Simulation summary

Mn2HgSn (Pmmm), Zn substituting for Sn, 1 in 8 | DFT-PBE | substitutional energy -0.2 eV
Pt₃SSe₅ (No. 146) | PBE+D3(BJ) (remark: doubtful: it relaxed to a cell whose proportions differ from the given one's by over 8%) | near-Fermi-level density of states (DOS, window half-width ≈ 0.4 eV) 0.230 states/eV per atom
(110) NbNO surface (No. 109), slab thickness = 7.0 Å | LAK | calculated minimum vertical band gap 2.276 eV; vs lab value: NbNO (P21/c): optical gap 2.1 eV (at an unstated temperature, on a film)
WMo₂ (No. 139), tantalum on the molybdenum site (Ta_Mo), 1 in every 18 substituted | DFT-PBEsol | unit-cell parameter a 3.143 Å | cell length c 9.438 Å | average distance from the impurity site to the 8 nearest atoms 2.742 Å | relative variation of the volume per atom 0.506 %
(100) HfCoNiSi₂ surface (No. 119), slab thickness = 5.5 Å | DFT-PBEsol (remark: doubtful: the cell's symmetry or starting geometry may have kept it from a lower structure) | near-Fermi-level density of states (DOS, window half-width ≈ 0.2 eV) 0.998 states/eV per atom
niobium monohydride (NbH) (No. 139), (001)-oriented surface, slab thickness = 7.9 Å | DFT-PBEsol | specific surface energy 2.7 J m-2
PdNi, (100) film, about 13 Å thick ({111} on the underlying cubic axes) | vdW-DF-C09 | calculated band-gap energy 0.0 eV
HfAsI (No. 156), neutral vacant arsenic site (Va_As), biaxially strained by -1% in the (0001) plane (ordered-cell indices), supercell of 27 atoms, chemical potentials of the pure elements | PET-OMat-S (machine-learned potential) (remark: doubtful: it includes the strain energy of another functional's geometry) | energy of formation 2.4 eV
GeSb₂Se₂Te₂, arsenic on the tellurium site (As_Te) (site 1 of 2) in a sheet, 1 in every 8 substituted | rVV10 | substitutional energy 0.5 eV
(110) B1 lithium hydride surface, slab thickness = 5.7 Å | hybrid DFT (HSE06) | electron affinity χ 0.9 eV
W2RuIrO8 (Cmm2), neutral Ir-on-W antisite (site 2 of 2), 24-atom cell, from the pure elements | DFT-PBEsol | energy of formation 3.5 eV
(010) InSb₃Se₂Te₄ surface (No. 8), slab thickness = 8.4 Å | DFT-PBE | specific surface energy 0.1 J m-2
(110) Li₃Cl₂I surface (No. 139), slab thickness = 11.0 Å | DFT-PBEsol | ionization potential 6.3 eV
Cd3HgTe4 (P-43m) | DFT-PBE | enthalpy of formation -0.4 eV per atom
Rb₂Pt₃S₄ (No. 69) | RPBE (remark: doubtful) | hole effective mass mh* harmonically averaged over directions 1.610 m_e
In₂Ga₂SSe₃ (No. 156), neutral antisite gallium on the indium sublattice (Ga_In) (next to 1 Ga and 3 S), 32-atom host supercell, chemical potentials taken from the elemental phases | rev-vdW-DF2 (remark: doubtful: it includes the strain energy of another functional's geometry) | energy of formation -0.2 eV